Calculated properties

PET-OMat-S (machine-learned potential) predicts that ordered Sc₀.₆Al₀.₄N (No. 71) (biaxially strained by +1% in the (001) plane, cell otherwise fixed) has a strain-induced change in total energy of 3.343 meV/atom and an average in-plane stress (tensile positive) of 5.048 GPa.
GGA-PBEsol gives CoPt2Ni (Cmmm) (+0.75% biaxial strain in the (100) plane) (remark: not the ground state) a N(E) within ~0.4 eV of EF of 1.563 states/eV per atom, a highest spin moment of any atom of 1.842 Bohr magnetons, a strain-induced change in total energy of 1.899 meV/atom and an average in-plane stress (tensile positive) of 3.221 GPa.
HSE06@PBE gives Ba₂PCl (No. 166) a calculated minimum direct band gap of 1.698 eV.
DFT-LDA gives NiCo₃Ge₄ (No. 146) (biaxially strained by +1.6% in the (0001) plane) an average volume per atom of 12 Å³/atom.
GGA-PBE gives NbTaK₂O₆ (No. 99) (+0.75% axial strain in the [100] direction) (remark: doubtful) an electron effective mass of 0.42 m_e.
PBE+D3(BJ) gives ZnCdAl (P4mm) (-3% uniaxial strain along [110]) a N(E) within ~0.2 eV of EF of 0.281 states/eV per atom, an average electron speed at the Fermi level of 10.23 10⁵ m/s, a strain-induced change in total energy of 5.394 meV/atom and a uniaxial normal stress (compression negative) of -3.222 GPa.
MACE-MPA-0 (machine-learned potential) gives monoclinic hafnia (No. 14) (biaxially strained by -1.2% in the (001) plane) an average volume per atom of 12 Å³/atom. Measurements on unstrained HfO2 (P21/c) find a volume of 11.53 Å³/atom (diffraction).
HSEsol gives CsCl-type cobalt monosilicide (No. 221) a net magnetization of 0.5 μB per atom.
PBE+U predicts that WNi₃O₆ (No. 146) has a highest spin moment of any atom of 1.790 Bohr magnetons.
DFT-LDA gives ordered ZnS₀.₅Se₀.₅ (No. 160) a VRH shear modulus G of 33.78 GPa, a VRH Young's modulus of 88.59 GPa, a second-order elastic constant C11 of 131.3 GPa, a second-order elastic constant C12 of 55.18 GPa and a second-order elastic constant C13 of 47.33 GPa.
HSE gives BaPbHf2O6 (Pmm2) a calculated bandgap energy of 4.9 eV.
GGA-PBEsol predicts that an ultrathin sheet of MoSSe (remark: doubtful) has a conduction band minimum below the vacuum level of 4.5 eV.
GGA-PBEsol gives Mg₄PTe₂Br (No. 25) a hole effective mass (harmonic mean over directions) of 0.696 m_e.
GLLB-SC gives Ge₂Bi₂Te₅ (No. 8) (-3% axial strain in the [010] direction) a calculated bandgap energy of 0.8 eV.
PET-OMat-S (machine-learned potential) gives zinc blende gallium antimonide an E_f of -0.1 eV/atom. As measured, GaSb (F-43m) has a formation enthalpy of -41.8 kJ/mol (298 K).
SevenNet-l3i5 (machine-learned potential) predicts that Ru₂LaNaO₆ (No. 225) has an average volume per atom of 12 Å³/atom.